First-principles data

## lithium carbide (LiC) (space group Immm)
GW (G0W0 from PBEsol) results
theoretical lowest direct band-gap energy E_dir: 5.564 eV

## strontium tin zirconium oxide (SrSnZr2O6) (space group P4/mmm)
LAK results
theoretical lowest direct band-gap energy E_dir: 3.522 eV

## GeSi7C8 (space group P3m1)
DFT (PBEsol) results
theoretical lowest direct band-gap energy E_dir: 3.232 eV

## lead zinc fluoride (Pb2ZnF6) (space group I4/mmm)
r²SCAN+rVV10 results
theoretical lowest direct band-gap energy E_dir: 4.660 eV

## cubic SrTiO3
GW (G0W0 from PBE) results
theoretical lowest direct band-gap energy E_dir: 3.552 eV
experimental value: smallest direct gap = 3.75 eV (cubic perovskite)

## zinc-blende InN
hybrid DFT (HSE06) results
theoretical lowest direct band-gap energy E_dir: 0.336 eV
experimental value: band gap = 0.61 eV (zincblende, direct)

## WMoS4 (space group Pm), -0.5% biaxial strain in the (001) plane
GW (G0W0 from PBE) results
theoretical lowest direct band-gap energy E_dir: 1.988 eV
experimental value: unstrained WMoS4 (alloy, P63/mmc): smallest direct gap = 1.92 eV (80 K, reflectance)

## GaHO2, atomically thin sheet, on the lattice of AuHO2
HSEsol results
theoretical lowest direct band-gap energy E_dir: 3.842 eV

## wurtzite MgO, +1% biaxial strain in the (10-10) plane
DFT (LDA) results
theoretical lowest direct band-gap energy E_dir: 3.285 eV
experimental value: unstrained MgO (Fm-3m): band gap = 7.7 eV (direct, optical)

## lead titanium oxide (PbTiO3) (space group R3m)
B3LYP results
theoretical lowest direct band-gap energy E_dir: 3.785 eV

## SiC7 (space group P-43m), -1% biaxial strain in the (001) plane
HSE06@PBE results
theoretical lowest direct band-gap energy E_dir: 3.864 eV

## Ge3CO8 (space group Cmmm)
HSE06@PBE results
theoretical lowest direct band-gap energy E_dir: 2.591 eV

## hafnium tin sulfide (HfSnS4) (space group Imma)
hybrid DFT (HSE06) results
theoretical lowest direct band-gap energy E_dir: 1.115 eV

## pyrochlore Cd2Ta2O7, +4.5% biaxial strain in the (110) plane
HSE06@PBE results
theoretical lowest direct band-gap energy E_dir: 3.685 eV

## tin zinc oxide (SnZnO2) (space group P4mm), at 4.5 GPa
GLLB-SC results
theoretical lowest direct band-gap energy E_dir: 2.484 eV

## Cd2ZnS2Se (space group P3m1), +2.25% shear strain between [0001] and [1-100]
DFT (PBE) results
theoretical lowest direct band-gap energy E_dir: 0.603 eV

## Al5BN3P3 (space group Cm), at 3 GPa
DFT (r2SCAN) results
theoretical lowest direct band-gap energy E_dir: 0.573 eV

## WMoSTe3 (space group P3m1), +2% uniaxial strain along [1-100], other dimensions held
HSE06@PBE results
theoretical lowest direct band-gap energy E_dir: 1.029 eV

## ZrGe2SiO8 (space group Cmmm), -0.8% biaxial strain in the (001) plane
GLLB-SC results
theoretical lowest direct band-gap energy E_dir: 4.429 eV

## ordered Mg0.5Zn0.5O (space group R-3m), +3.6% shear strain between [11-20] and [1-100]
DFT (PBEsol) results
theoretical lowest direct band-gap energy E_dir: 2.041 eV
experimental value: Mg0.5Zn0.5O (alloy, P63mc): band gap = 4.5 eV (film)

## tin silicide (SnSi5) (space group C2/m)
HSE06@PBE results
theoretical lowest direct band-gap energy E_dir: 0.905 eV

## silver bismuth oxide (AgBiO2) (space group R-3m), +1.5% biaxial strain in the (0001) plane, other dimensions held
PBE+D3(BJ) results
theoretical lowest direct band-gap energy E_dir: 1.996 eV

## scandium indium aluminum nitride (Sc2InAlN4) (space group P2/m)
rev-vdW-DF2 results
theoretical lowest direct band-gap energy E_dir: 1.520 eV

## SiZrO4 (space group I-4m2), -3.6% biaxial strain in the (001) plane, other dimensions held
PBE0@PBE results
theoretical lowest direct band-gap energy E_dir: 5.817 eV